Ca4Al6O12S [I-43m]
functional: GGA-PBE
formation energy per atom: -3.01 eV atom⁻¹

HgSn2ZnO4 [P4mm]
functional: rev-vdW-DF2
remark: doubtful: the gap is so narrow that the bands may be crossed or inverted
theoretical minimum direct band gap: 0.156 eV

Cs$_{2}$Sn$_{2}$Cl$_{3}$Br$_{3}$ [P$\bar{4}$m2]
functional: DFT-LDA
remark: without LO-TO splitting
highest Γ-point phonon frequency: 209 cm-1

VWMoS$_{6}$, isolated sheet
functional: vdW-DF-C09
work function φ: 5.83 eV

Sr2HfRuO6 [P4/mmm], pressurized to 2 GPa
functional: SCAN
remark: doubtful
electronic density of states near the Fermi level (within about 0.2 eV): 0.457 states/eV per atom
near-E$_{F}$ spin polarization: 4.16 %
maximum site-projected spin moment: 0.110 Bohr magnetons

Na$_{4}$Cr$_{4}$PAs$_{3}$ [Pmm2], +2.4% strain along [001], no Poisson relaxation
functional: GGA-PBE
remark: doubtful: it includes the strain energy of another functional's geometry
strain energy: -1.430 meV/atom

Hf$_{3}$SiSe$_{8}$ [C2/m]
functional: DFT-LDA
V/N: 22.9 Å3/atom

BaCo$_{2}$B$_{2}$O$_{6}$ [I4/mcm]
functional: PBE+U
V/N: 14.4 Å3/atom

Ga$_{12}$P$_{6}$As$_{3}$BiSb$_{2}$ [P1]
functional: r2SCAN meta-GGA
theoretical band-gap energy: 0.15 eV

ordered ZnSe$_{0.5}$S$_{0.5}$ [P$\bar{4}$m2], +2% isotropic strain within the (001) plane
functional: GW (G0W0 from PBE)
theoretical minimum direct band gap: 2.539 eV

Mo2SeTe3 [P3m1], -1% uniaxial strain along [0001]
functional: rev-vdW-DF2
theoretical band-gap energy: 0.50 eV

W3NbGeSi7 [#107]
functional: PET-OMAD-S (machine-learned potential)
V/N: 13.8 Å3/atom

K$_{2}$NaCl$_{3}$ [P$\bar{3}$m1], +1.5% isotropic strain within the (0001) plane
functional: GW (G0W0 from LDA)
theoretical band-gap energy: 7.95 eV

beta-InSe, -3% isotropic strain within the (0001) plane
functional: PBE+D3
theoretical band-gap energy: 0.80 eV
expt.: unstrained InSe (P63/mmc): band gap 1.27 eV (300 K, optical absorption)

hcp Y, under 4 GPa
functional: r2SCAN meta-GGA
V/N: 30.7 Å3/atom
expt.: Y (P63/mmc) at ambient pressure: volume 33.01 Å³/atom (diffraction)

FePtPdNi [Pmmm], ε$_{biax}$ = +3% in the (001) plane, all other strains zero
functional: MACE-MPA-0 (machine-learned potential)
strain energy: 28.55 meV/atom
direction-averaged in-plane stress σ$_{ip}$ (positive for tension): 10.48 GPa

ordered GeS$_{0.75}$Se$_{0.25}$, isolated sheet, in the Sn$_{4}$S$_{3}$Se lattice
functional: rev-vdW-DF2
electron affinity: 4.12 eV

cubic perovskite RbPbBr$_{3}$, in the CsPbBr$_{3}$ lattice
functional: HSE06@PBE
theoretical band-gap energy: 2.16 eV

SnBiSbTe$_{4}$, isolated sheet
functional: HSE06@PBE
theoretical band-gap energy: 0.93 eV

ordered Hf$_{0.2}$Ti$_{0.8}$N [R$\bar{3}$m], -1% isotropic strain within the (0001) plane
functional: GGA-PBE
electronic density of states near the Fermi level (within about 0.2 eV): 0.417 states/eV per atom

PtS$_{2}$, isolated sheet, biaxially strained in plane by +2.4%
functional: GGA-PBE
nearest-neighbor distance averaged over all atoms: 2.419 Å
vertical distance between the top and bottom atoms: 2.362 Å
shortest Pt nearest-neighbour distance: 2.419 Å
longest Pt–neighbour distance in the first coordination sphere: 2.419 Å

MgHgH3F [Amm2]
functional: PET-MAD-S 1.6 (machine-learned potential)
V/N: 12.0 Å3/atom

GaAlO$_{3}$ [R3m]
functional: GGA-PBE
hole conductivity effective mass (directional harmonic mean): 0.798 mₑ

hexagonal Na3Sb [P63/mmc]
functional: HSE06 hybrid DFT
theoretical minimum direct band gap: 1.078 eV
expt.: band gap 1.1 eV (hexagonal, Na3As type, n-type)